According to SCAN, Rb2 S1 Sc1 Se3 Y1 (Pm, No. 6) (remark: doubtful: it includes the strain energy of another functional's geometry) has an excess enthalpy over a mechanical mixture of P2/m Rb2YScSe4 and P2/m Rb2YScS4 of 1.579 meV/atom.

According to r2SCAN-L, Ag2 Ba1 Ga1 Sn1 (Imm2, No. 44) (remark: doubtful: it includes the strain energy of another functional's geometry) has a formation energy from the elements of -0.36 eV atom⁻¹.

According to GGA-PBEsol, H2 Se1 Te1 Y2 (P-6m2, No. 187) has an electron effective mass of 0.23 m_0.

According to LAK, Al6 As1 P5 (C222, No. 21) (remark: doubtful: it includes the strain energy of another functional's geometry) has a formation energy from the elements of -0.73 eV atom⁻¹.

According to DFT-LDA, tetragonal silver indium sulfide has a volume per atom of 23.4 Å^3/atom. Experimentally, it has a volume of 24.16 Å³/atom (diffraction).

At the DD-RSH-CAM level, nickel metasilicate (R-3, No. 148) shows a theoretical band-gap energy of 7.75 eV.

According to OFR2, Ca2 S1 Se4 Zn3 (R3m, No. 160) has a formation energy from the elements of -1.12 eV atom⁻¹.

According to PET-OMat-S (machine-learned potential), Al1 P1 Se1 Te3 (P1, No. 1) has a volume per atom of 33.0 Å^3/atom.